DFT results

[r²SCAN+rVV10] Cd0.486Mg0.514Se (space group F-43m), random alloy: heat of formation = -1.10 eV per atom
[r²SCAN] D024 TiPd3 (space group P63/mmc): heat of formation = -0.66 eV per atom [measured: formation enthalpy = -260 kJ/mol (powder, direct synthesis calorimetry)]
[r²SCAN+U] α-MoNiO4: heat of formation = -1.74 eV per atom [measured: formation enthalpy = -251.3 kcal/mol, or -1.816 eV/atom (298 K)]
[r²SCAN+rVV10] MnF5 (space group Pnma): heat of formation = -2.17 eV per atom